Calculated properties

[GGA-PBEsol] SrSc₂HfO₆ (space group R32), at 12 GPa: atomic volume = 11.6 Å^3/atom
[PET-MAD-S 1.6 (machine-learned potential)] orthorhombic FeS₂: atomic volume = 13.5 Å^3/atom; vs experiment: volume = 13.61 Å³/atom (diffraction)
[GGA-PBEsol] LiNb2O5 (space group Pnma): atomic volume = 13.3 Å^3/atom
[GGA-PBEsol] Ga₂AlBAs₄ (space group P3m1), -1.5% uniaxial strain parallel to [11̄00]: atomic volume = 20.2 Å^3/atom
[GGA-PBE] Pt2Ni2SiGe3 (space group Pm), -3% biaxial strain in the (001) plane: atomic volume = 14.7 Å^3/atom
[r2SCAN meta-GGA] Sn₂HfGeN₄ (space group Cm): atomic volume = 15.4 Å^3/atom
[GGA-PBE] CuCd₂GaS₄ (space group I4̄2m), (100) in-plane biaxial strain of -2.4%: atomic volume = 22.0 Å^3/atom
[GGA-PBE] Ca2FeNbO6 (space group P4/mmm) (remark: doubtful): atomic volume = 12.3 Å^3/atom